Calculated properties

Formula & Symmetry & System & observed & Theory & Remark & Magnetic moment per atom [μB/atom] \\
\hline
ordered Fe3Ge0.5Si0.5 & P4/mmm & - & - & r²SCAN & - & 1.91 \\
Mn2PtPd3Ni6 intermetallic & Pmm2 & - & - & DFT-LDA & - & 1.00 \\
MnCoPd3Ni3 intermetallic & P4mm & ε_[001] = -2%, uniaxial & - & GGA-PBE & - & 1.05 \\
Mn3PtNi2Sb3 & P3m1 & - & - & GGA-PBE & - & 1.33 \\
manganese gallium germanide (MnGaGe) & P4/nmm & (100) in-plane biaxial strain of +0.5% & unstrained MnGaGe (Cu2Sb type, P4/nmm): saturation moment per atom 0.553 μB & GGA-PBE & - & 0.66 \\
SbCoO2S & Pmm2 & - & - & GGA-PBEsol & not the ground state & 0.47 \\
neodymium oxide & P-3m1 & - & - & r²SCAN & - & 1.20 \\
Fe5Co4Ni intermetallic & P4/mmm & - & Fe5Co4Ni (alloy, Im-3m): saturation moment per atom 2.126 μB (300 K, VSM saturation at room temperature) & GGA-PBE & - & 2.17 \\
RhFe4 & R-3m & - & Fe0.8Rh0.2 (alloy): saturation moment per atom 2.42 μB & WC & - & 1.99 \\
manganese indium carbide (Mn3InC) & Pm-3m & - & - & r²SCAN & - & 1.75 \\
Fe2PtNi & P2/m & +3% uniaxial strain along [010], other dimensions held & - & GGA-PBEsol & - & 1.64 \\
R-phase bismuth ferrite & - & (0001) in-plane biaxial strain of +3% & BiFeO3 (perovskite): saturation moment per atom 0.01 μB (in a saturating field, 5 K, weak ferromagnetism of canted antiferromagnet, epitaxial film, SQUID magnetometry) & MS2 & - & 0.00 \\